Calculated properties

As measured, AuSn4 (Aea2) has a formation enthalpy of -39.5 kJ/mol (by solution calorimetry). At the PET-MAD-S 1.6 (machine-learned potential) level, eta-AuSn4 in Ccce, No. 68 shows a formation energy of 0.03 eV per atom. According to PET-MAD-S 1.6 (machine-learned potential), Ag4PtAu in P-3m1 (2 + 2 superlattice) has a formation energy of -0.03 eV per atom. At the PET-OMat-S (machine-learned potential) level, ZnWN2 in P63mc shows a formation energy of -0.35 eV per atom. According to LDA, Sc2NiPd in P4/mmm, No. 123 (m/n superlattice, m = 1, n = 1) (remark: doubtful: it includes the strain energy of another functional's geometry) has a formation energy of -0.71 eV per atom.